DFT results

According to GGA-PBEsol, a freestanding sheet of 1T-titanium(IV) selenide in #164 (3-layer-thick film) has a density of electronic states g(E) within roughly 0.2 eV on either side of the Fermi level of 0.298 states/eV per atom.
According to GGA-PBEsol, Zr incorporated on the Sc sublattice (Zr_Sc) in Sc2BC2 in #139 (1 out of 10) has a density of electronic states g(E) within roughly 0.4 eV on either side of the Fermi level of 0.338 states/eV per atom.
According to PBE+U, TiVO4(100) surface in #31 (t_film = 7.4 Å) has a magnetic moment of 0.17 μ_B/atom.
According to r2SCAN+D4, a neutral Al vacancy (next to 1 As, 1 P and 2 Sb) in Al5PAs3Sb in P1 (30-atom cell, from the pure elements) (remark: doubtful: it includes the strain energy of another functional's geometry) has an E_form of 3.26 eV.
At the HSE06@PBE level, K2HgO2(110) surface in #139 (t_film = 8.3 Å) shows an ionization energy of 5.46 eV.
As measured, LiTaO3 (R3c) has a band gap of 4.5 eV (UV absorption edge). According to HSE06@PBE, LiNbO3-type lithium metatantalate has a computed bandgap energy of 5.65 eV.
According to HSE03, Br incorporated on the S sublattice (Br_S) (site 3 of 4) in a sheet of Hf3S4Se2 (1 out of 12) (remark: doubtful) has a work function Φ of 4.78 eV.
According to GGA-PBE, B incorporated on the C sublattice (B_C) in Si4C3Ge in #215 (1 out of 12) has a density of electronic states g(E) within roughly 0.4 eV on either side of the Fermi level of 0.176 states/eV per atom.
According to GGA-PBEsol, a thin (001)-oriented layer of lutetium monobismuthide (about 12 Å thick, with antimony in place of the outermost bismuth) has a work function Φ of 4.17 eV.
According to r²SCAN, Na3S2O in #143 has a mixing enthalpy with respect to P-62m NaO and P-62m NaS of -27.89 meV/atom.
At the GGA-PBE level, FeSi-type PtAl(001) surface (t_film = 9.7 Å) shows a density of electronic states g(E) within roughly 0.2 eV on either side of the Fermi level of 0.325 states/eV per atom.
Measurements on InSb (F-43m) find an ionisation energy of 4.9 eV. According to GGA-PBE, the (11-20) surface of wurtzite InSb in P63mc (9.4 Å film) has an ionization energy of 4.76 eV.
At the GGA-PBE level, a neutral vacancy on the In sublattice (V_In) (site 5 of 6) in ordered InP0.5As0.5 in #8 (24-atom supercell, elemental reference states) (remark: doubtful) shows an E_form of 3.50 eV.
According to GGA-PBE, Ta2V(001) surface in #69 (t_film = 19.9 Å) has a work function Φ of 4.78 eV.
At the LDA level, Al2CoCu(110) surface in #123 (t_film = 8.0 Å) shows a density of electronic states g(E) within roughly 0.2 eV on either side of the Fermi level of 0.550 states/eV per atom.
In the lab, bulk AlCu (body-centered orthorhombic) shows a band gap of 0 eV (metallic, no gap). At the GGA-PBEsol level, AlCu(100) surface in #12 (t_film = 7.6 Å) shows a computed bandgap energy of 0.00 eV.
According to GGA-PBEsol, the (100) surface of In2GaAs3 in I-4m2 (8.4 Å film) has an ionization energy of 4.88 eV.
According to r²SCAN, Pt incorporated on the Ni sublattice (Pt_Ni) in NiSc in #123 (25% Pt-doped, under +3% (001) epitaxial strain) has a density of electronic states g(E) within roughly 0.4 eV on either side of the Fermi level of 0.648 states/eV per atom.
According to GGA-PBEsol, Ge3Si11 in #8 has a computed widest DOS gap near the Fermi level EF of 0.358 eV and a computed E_gap (HOMO-LUMO) of 0.358 eV.
Experimentally, Si3N4 (amorphous) has an electron affinity of 2.1 eV. At the r²SCAN level, the (0001) surface of beta-Si3N4 in P63/m (5.8 Å film) shows an electron affinity χ of 3.55 eV.
At the r2SCAN+SOC level, a freestanding sheet of 1T-TiSSe in #156 (3-layer-thick film) shows an electronic density of states at the Fermi level N(EF) of 0.140 states/eV per atom.
According to GGA-PBE, ZrWCO in #160 has a density of electronic states g(E) within roughly 0.4 eV on either side of the Fermi level of 0.336 states/eV per atom.
According to GGA-PBE, RhCo4 in #71 has a density of electronic states g(E) within roughly 0.4 eV on either side of the Fermi level of 1.259 states/eV per atom, a spin polarization near EF of -37.98 % and a largest atomic spin magnetic moment of 1.744 μ_B.
According to r2SCAN+D3(BJ), In incorporated on the Hf sublattice (In_Hf) in GeHfO4 in #216 (1 out of 4) has a total magnetization of the cell of 1 μ_B and a largest atomic spin magnetic moment of 0.186 μ_B.
At the r²SCAN level, Sn incorporated on the As sublattice (Sn_As) in B3P2As in #44 (1 out of 5) shows an energy of substitution of 2.64 eV.
According to revTPSS, La6YLuO12 in R-3 (remark: doubtful) has a reciprocal of the direction-averaged inverse hole effective mass of 2.250 mₑ.
According to PBEsol+D3, CaCdF4(100) surface in #12 (t_film = 6.2 Å) has an electron affinity χ of 3.34 eV.
According to LDA, a neutral vacancy on the Ge sublattice (V_Ge) in germanium carbide in #187 (in the germanium-rich limit, using a cell of 36 atoms) (remark: doubtful: it includes the strain energy of another functional's geometry) has an E_form of 3.22 eV.
At the GGA-PBEsol level, ordered HgTe0.5S0.5 in #115 shows a θD from elastic constants of 133.1 K.
At the GGA-PBE level, orthorhombic iron disulphide(010) surface (t_film = 13.5 Å) (remark: doubtful) shows a mean NN distance of 2.199 Å, a height difference between the highest and lowest nuclei in the film of 12.19 Å and a min. internuclear distance of 2.114 Å.
At the HSE06@PBE level, a freestanding sheet of InGaSeTe in #160 (3-layer-thick film) (remark: doubtful) shows an electron affinity χ of 4.52 eV.
At the r²SCAN level, Hf substituting for Zr (site 2 of 3) in Zr10AlGaSn6 in P-31m (10% Hf) shows a density of electronic states g(E) within roughly 0.4 eV on either side of the Fermi level of 0.567 states/eV per atom.